tetragonal Ga₂S₂Te (No. 109), biaxially strained by +2.4% in the (001) plane by PBEsol (remark: doubtful) -> direction-averaged hole mass mh (harmonic mean) 1.898 m_e
monoclinic ScYSi₂O₇ (No. 5) by PBE -> formation energy per atom -3.19 eV per atom
monoclinic Sn₂Ni₃Au₂ (No. 8) by PBE -> average volume per atom 17.0 Å³ per atom
trigonal AlInGa₂P₄ (No. 156), P3m1-ordered, unlike-pair fraction 20% by PBEsol -> lattice constant a 3.915 Å, length of lattice vector c 12.93 Å, mass per unit volume 3.921 g/cm^3, mean NN distance 2.381 Å
cubic zinc oxide (No. 216) by PBE+D3 -> calculated bandgap energy 0.63 eV; vs experiment: band gap 3.27 eV (zinc blende)
YMn2GeC (Cmcm), spins ferromagnetic by LDA -> magnetic moment 0.44 Bohr magnetons per atom
orthorhombic PtIrW₂ (No. 25) by MACE-MPA-0 (machine-learned potential) -> incompressibility 349 GPa
cubic Ga₄ZnCdO₈ (No. 216), uniaxial strain ∥ [001]: +1% by PBEsol -> average volume per atom 11.0 Å³ per atom
monoclinic Au₂AsPO₈ (No. 5), biaxially strained by +0.5% in the (001) plane by PBE -> calculated Eg (direct) 1.726 eV
trigonal ordered Hg₀.₅Zn₀.₅Se (No. 156), P3m1-ordered, unlike-pair fraction 25% by r2SCAN -> lattice constant a 4.171 Å, length of lattice vector c 13.85 Å, mass per unit volume 6.746 g/cm^3, mean NN distance 2.530 Å
w-boron nitride, uniaxial strain ∥ [11̄00]: +2% by PET-OMAD-S (machine-learned potential) -> average volume per atom 6.0 Å³ per atom; vs experiment: unstrained BN (F-43m): volume 5.91 Å³/atom (diffraction)
tetragonal Zr₂SnCaS₆ (No. 123) by PBE -> CBM effective mass 0.25 m_e
orthorhombic HAuO₂ (No. 31) by GW (G0W0 from PBE) -> calculated Eg (direct) 3.584 eV
cubic Sn₇Pt₃ (No. 229) by r2SCAN -> density of states N(E) averaged over approximately EF ± 0.4 eV 0.394 states/eV per atom
L10 FePt by LDA (VWN) -> density of states N(E) averaged over approximately EF ± 0.4 eV 1.264 states/eV per atom, maximum atom-resolved spin moment 2.838 μB; vs experiment: ordered moment 2.8 μB (for Fe, by neutron diffraction, on a bulk sample)
4H-germanium (No. 194), +1.12% shear, axes [11̄00] and [0001] by AM05 -> calculated bandgap energy 0.00 eV
SnGeTe2 (Cm), -1.5% biaxial strain in the (100) plane, other dimensions held by HSE06@PBE (remark: doubtful: the step to a band edge, which was taken from another method's bands, may not hold here) -> calculated bandgap energy 0.24 eV
cubic perovskite VCaO₃, under 3 GPa pressure by LDA (remark: doubtful) -> magnetic moment 0.05 Bohr magnetons per atom
orthorhombic Pb₂SbVO₆ (No. 25) by PBEsol -> lattice constant a 4.049 Å, cell length b 7.983 Å, length of lattice vector c 4.093 Å, mass per unit volume 8.574 g/cm^3, mean NN distance 2.038 Å, minimum first-shell distance around O 1.761 Å
MgPbO2I2 (Pmm2) by PBE+D3(BJ) -> formation energy per atom -1.25 eV per atom
rhombohedral GST124 (No. 160), uniaxial strain ∥ [11̄00]: +3% by rev-vdW-DF2 -> average volume per atom 31.5 Å³ per atom
rhombohedral Al₅PAs₃Sb (No. 160) by PBEsol -> c13 37.00 GPa, c33 137.4 GPa, c44 32.81 GPa, Poisson's ratio (Hill) 0.270, empirically estimated Vickers hardness 5.697 GPa, longitudinal wave speed cL in a polycrystal 5.756 km s⁻¹
monoclinic ordered Hf₀.₂₅Zr₀.₇₅Se₂ (No. 15) by PBEsol -> calculated bandgap energy 0.49 eV
delta-tungsten mononitride, biaxially strained by +0.8% in the (0001) plane by SevenNet-l3i5 (machine-learned potential) -> average volume per atom 10.5 Å³ per atom; vs experiment: unstrained WN (P-6m2): volume 10.23 Å³/atom (diffraction)